Calculated properties

Formula & Symmetry & Functional & Result & measured \\
\hline
wurtzite beryllia & - & PBEsol, fully quasi-harmonic & fully quasi-harmonic average linear thermal expansivity at 300 K using the PBEsol functional 4.9 ppm/K & linear thermal expansion coefficient = 8 10⁻⁶/K (ceramic, sintered substrate) \\
strontium molybdate & P$\bar{4}$ & PBEsol, fully quasi-harmonic & fully quasi-harmonic average linear thermal expansivity at 300 K using the PBEsol functional 15.5 ppm/K & SrMoO4 (I41/a): linear thermal expansion coefficient = 11.5 10⁻⁶/K (powder, 298 to 1273 K, high-temperature X-ray diffraction) \\
Ta$_{4}$W$_{3}$ & I4/mmm & DFT-PBEsol & fully quasi-harmonic average linear thermal expansivity at 300 K using the PBEsol functional 5.8 ppm/K; fraction of the positive contribution to thermal expansion canceled by modes with negative Grüneisen parameters at 300 K (PBEsol) 0.0 % & - \\
Ta$_{3}$C$_{2}$N & R$\bar{3}$m & DFT-PBEsol & fully quasi-harmonic average linear thermal expansivity at 300 K using the PBEsol functional 5.2 ppm/K; fraction of the positive thermal expansion canceled by negative-Grüneisen modes at 300 K (PBEsol) 0.0 % & - \\
NiBe$_{3}$Al$_{2}$ & Cmcm & PBEsol, fully quasi-harmonic & fully quasi-harmonic average linear thermal expansivity at 300 K using the PBEsol functional 13.1 ppm/K & - \\
Cu$_{2}$TiGa & Fm$\bar{3}$m & PBEsol, fully quasi-harmonic & fully quasi-harmonic average linear thermal expansivity at 300 K using the PBEsol functional 14.3 ppm/K & - \\